Simulation summary

a Pourbaix diagram (r2SCAN+rVV10, with tabulated energies of ions and oxides) predicts that SrBiO2Cl (I41/amd) (pH: 7) has a ΔG$_{pbx}$ (pH 7, 0.8 V) of 0.23 eV per atom, a fraction of non-O, non-H atoms dissolved or released as gas at pH 7 and 0.8 V of 56 % and a volume of O-bearing solid corrosion products normalized to the volume of material consumed (pH 7, 0.8 V) of 0.5.